First-principles data

CHGNet 0.3.0 (machine-learned potential) run on cubic perovskite CsCaBr3 (Pm-3m) finished: bulk modulus = 18 GPa
PBE+D3(BJ) run on BiSbGa2Te6 (Pm) finished: volume = 29.1 Å³/atom
GGA-PBE run on hexagonal AsBrRu (P-6m2, #187), in the MoAsBr lattice finished: density of states within about 0.2 eV of the Fermi level = 1.213 states/eV per atom, largest spin moment on one atom = 0.000 μB
GGA-PBEsol run on rhombohedral S2Se3Sn3Te (R3, #146) finished: hole mass (harmonic mean over directions) = 0.606 m_e
GGA-PBEsol run on orthorhombic GeSiTi2 (Pmmm, #47) finished: volume = 14.8 Å³/atom
TPSS run on MnZnO2 (P3m1), +1.6% uniaxial strain along [1-100] (remark: not the ground state) finished: density of states within about 0.2 eV of the Fermi level = 0.097 states/eV per atom, spin polarisation near the Fermi level = 77.16 %, largest spin moment on one atom = 4.406 μB
revPBE+D3 run on RbLuSe2 (R-3m), +6.75% shear strain between [11-20] and [1-100] finished: computed band gap = 1.91 eV
PET-OMat-S (machine-learned potential) run on orthorhombic Li3Se2Tl (Cmme, #67) finished: lowest optical phonon at the zone centre (negative if imaginary) = -87.80 cm⁻¹
GGA-PBE run on rhombohedral Fe2Ge5Mn2Pt11 (R-3m, #166) finished: volume = 15.4 Å³/atom
GGA-PBEsol run on Ru, under 8 GPa finished: volume = 13.0 Å³/atom; vs measured: Ru (P63/mmc) at ambient pressure: volume = 13.57 Å³/atom (diffraction)
PBE0 run on Na5AgF6 (P2/m) finished: computed smallest direct gap = 5.316 eV
PBE0 run on trigonal Pb2SeSnTe2 (P-3m1, #164) finished: computed smallest direct gap = 1.062 eV